r²SCAN predicts that a (100) film of PdNiP (approximately 14 Å thick, indexed in the unit cell of the ordered structure) has a computed E_gap of 0.00 eV. N12 predicts that LaY4GaSe4 in Cm has a computed E_gap of 0.00 eV. HSE gives Nb4B2SnGe (11-20) in P-6m2, no. 187 (thickness t = 8.2 Å) a computed E_gap of 0.00 eV. HSE gives the (001) surface of LaRhAl2 in Cmcm (10.9 Å film) a computed E_gap of 0.00 eV. HSE12s gives Rb5H3Cl2 in C2/m, no. 12 a computed E_gap of 4.08 eV. HSE predicts that wolframite-type MgMoO4 has a computed E_gap of 3.93 eV. Experimentally, MgMoO4 (C2/m) has a band gap of 4.97 eV (single crystal, optical absorption edge). HISS+SOC predicts that Ti3Zn2Ga in P4/mmm, no. 123 has a computed E_gap of 0.00 eV. DFT-LDA predicts that the (100) surface of CaZrP in P4/nmm (14.4 Å film) has a computed E_gap of 0.00 eV.